Simulation summary

[r2SCAN+rVV10] K3Au3Bi2 in Cmce: V/N = 33.5 Å³ per atom
[DFT-HSE06] Na2SrAsH in P4/mbm: V/N = 21.7 Å³ per atom
[DFT-PBE] NaBrO4 in Cmcm: V/N = 16.2 Å³ per atom
[r2SCAN+U+rVV10] Ca2Cr2O5 in Ima2: V/N = 12.1 Å³ per atom
[DFT-r2SCAN] BaCdAs in C2/m: V/N = 28.9 Å³ per atom
[DFT-HSE06] Na3AuF4 in P-3m1: V/N = 14.1 Å³ per atom
[DFT-r2SCAN] hafnium titanate in Pnc2: V/N = 11.3 Å³ per atom
[DFT-r2SCAN] RuPI in P213: V/N = 19.0 Å³ per atom
[DFT-PBE] Zr4Tc in I4/m: V/N = 21.1 Å³ per atom
[DFT-r2SCAN] Li7GaSi2 in Amm2: V/N = 14.6 Å³ per atom
[DFT-r2SCAN] Ni2Si in Pnma: V/N = 10.7 Å³ per atom [measured: volume 10.87 Å³/atom (diffraction)]
[DFT-r2SCAN] Na4MgGe2Se6 in C2: V/N = 24.2 Å³ per atom
[DFT-r2SCAN] Mn2Os in Pnma: V/N = 13.6 Å³ per atom
[DFT-r2SCAN] Na3ReN3 in Cmcm: V/N = 15.2 Å³ per atom
[DFT-r2SCAN] Hg3V2O8 in R-3m: V/N = 14.2 Å³ per atom
[DFT-r2SCAN] Zr6Ni7Be16 in Fm-3m: V/N = 11.4 Å³ per atom
[r2SCAN+U] Pb2VTcO6 in P4/nbm: V/N = 12.2 Å³ per atom
[DFT-r2SCAN] Tl2PtS2 in Pbam: V/N = 24.3 Å³ per atom
[HSEsol] Rb2TiTeS2 in C2/m: V/N = 34.2 Å³ per atom
[r2SCAN+rVV10] Rb6C36ClF5 in Pm: V/N = 12.5 Å³ per atom
[DFT-r2SCAN] MgP2 in Pa-3: V/N = 21.2 Å³ per atom
[DFT-r2SCAN] NdMg5Pt3 in Amm2: V/N = 19.7 Å³ per atom
[DFT-r2SCAN] GdInO3 in Pnma: V/N = 13.2 Å³ per atom [measured: GdInO3 (P63cm): volume 14.27 Å³/atom (273 K, diffraction)]
[r2SCAN+U] RbNiO2 in Pna21: V/N = 16.2 Å³ per atom